Computed values

Ti4CN3 (No. 47), (001) in-plane biaxial strain of +4.5% by PBEsol => a 3.124 Å, lattice parameter b 4.407 Å, c-axis lattice parameter 5.843 Å, theoretical density 5.067 g/cm³, average nearest-neighbour interatomic distance 2.134 Å, d_min(Ti–first shell) 2.129 Å
CaSnO3 (R-3), +0.5% uniaxial strain along [0001] by rigid-ion Morse (force field) => average volume per atom 13.4 A^3/atom; vs expt.: unstrained CaSnO3 (R-3): volume = 13.29 Å³/atom (diffraction)
tetragonal HfO2, ε_[001] = -1%, uniaxial by PBEsol (remark: doubtful; without LO-TO splitting) => highest-frequency Γ mode without LO–TO splitting 672 cm⁻¹; vs expt.: unstrained HfO2 (monoclinic, P21/c): highest zone-centre phonon = 774 cm⁻¹ (highest Raman-active mode, Raman spectroscopy)
TiSiO4 (No. 5) by PBEsol => a 14.32 Å, lattice parameter b 5.108 Å, c-axis lattice parameter 9.316 Å, theoretical density 2.599 g/cm³, average nearest-neighbour interatomic distance 1.692 Å, lattice parameter β (conventional cell) 128.0 deg
Zn2CdMgS4 (No. 156), ε_[0001] = -2%, uniaxial by PET-OMAD-S (machine-learned potential) => average volume per atom 21.2 A^3/atom
Pb2SnS2Te (Immm) by PBEsol => enthalpy of formation -0.42 eV per atom
ordered Cd0.5Hg0.5Te (No. 115), at 1 GPa by CHGNet 0.3.0 (machine-learned potential) => average volume per atom 35.7 A^3/atom
CdZnS2 (P-4m2) by PBEsol+U => electron band mass 0.15 m_e
HfZrCN (P3m1), +2.4% uniaxial strain along [1-100], other dimensions held by PBEsol => calculated Eg 0.00 eV
Ta2MgO6 (No. 113) by RPBE (remark: doubtful: it includes the strain energy of another functional's geometry) => enthalpy of formation -2.64 eV per atom
FeAl3Co4 (No. 123), ordering with P4/mmm symmetry, 33% of pairs unlike by LDA => density of states within about 0.4 eV of the Fermi energy 0.587 states/eV per atom, spin polarisation of the electronic states near the Fermi level 0.13 %, maximum local spin moment 2.737 μB
Al2Li3Pd3 (No. 25) by PET-OMat-S (machine-learned potential) => enthalpy of formation -0.53 eV per atom
MoTa (No. 129) by PBE => average volume per atom 16.9 A^3/atom
Ni9Fe2Mn (No. 164), (0001) in-plane biaxial strain of -1.5% by MEAM (force field) => average volume per atom 11.0 A^3/atom
θ-Al2O3, (001) in-plane biaxial strain of +3% by rigid-ion Morse (force field) => average volume per atom 9.3 A^3/atom; vs expt.: unstrained Al2O3 (C2/m): volume = 9.37 Å³/atom (diffraction)
NiCoIrTi (No. 47) by PBEsol => magnetic moment 0.20 Bohr magnetons per atom
Si3GeSn2 (No. 119), at 1 GPa by PBEsol => average volume per atom 24.6 A^3/atom
Zr2PbBaO6 (No. 25) by LDA => average volume per atom 14.1 A^3/atom
GaIrLi2 (No. 216) by rSCAN => average volume per atom 13.1 A^3/atom; vs expt.: GaIrLi2 (Fm-3m): volume = 13.77 Å³/atom (diffraction)
NiCdAg3Se4 (No. 215), ε_[001] = +1%, uniaxial by PBE => average volume per atom 25.4 A^3/atom
InAlBN3 (P3m1) by PET-OMat-S (machine-learned potential) => enthalpy of formation -0.38 eV per atom
GaBAsSb (No. 160) by SevenNet-l3i5 (machine-learned potential) => average volume per atom 20.8 A^3/atom
IrMo (No. 164) by rSCAN => average volume per atom 15.1 A^3/atom; vs expt.: IrMo (Pmma): volume = 14.64 Å³/atom (diffraction)
YNbCoAu (Amm2), at 6 GPa by PBEsol => average volume per atom 17.4 A^3/atom